Calculated properties

1. thallium platinum chloride (Tl2PtCl6) (space group Fm-3m, #225): r2SCAN volume per atom 27 Å³ per atom; vs observed: volume 25.79 Å³/atom (diffraction)
2. lanthanum lithium bismuth antimonide (La6Li6BiSb7) (space group R3, #146): MACE-MPA-0 (machine-learned potential) volume per atom 26 Å³ per atom
3. NiRu3Co4Si3Ge (space group Pm): r2SCAN volume per atom 12 Å³ per atom
4. As3Cu4La4P (space group Imm2, #44): PET-OMat-S (machine-learned potential) volume per atom 21 Å³ per atom
5. intermetallic Sc2Ag3 (space group I4/mmm, #139): PBEsol volume per atom 19 Å³ per atom
6. SrTiIr (space group P4/nmm): r2SCAN volume per atom 26 Å³ per atom
7. MoCu3RuNi3 (space group Pmm2): r2SCAN volume per atom 12 Å³ per atom
8. GeNb2Ru3Si2Ta (space group Amm2, #38): r2SCAN volume per atom 15 Å³ per atom
9. calcium zinc tungsten oxide (CaZnW2O8) (space group I-4, #82): HSE06 volume per atom 12 Å³ per atom
10. sodium lithium aluminum selenide (NaLiAl2Se4) (space group I-4, #82): PBEsol volume per atom 25 Å³ per atom
11. Zn2SnGeAs4 (space group C2): r2SCAN volume per atom 24 Å³ per atom
12. Ru2Co2NiSi10 (space group C2/m): PET-OMat-S (machine-learned potential) volume per atom 14 Å³ per atom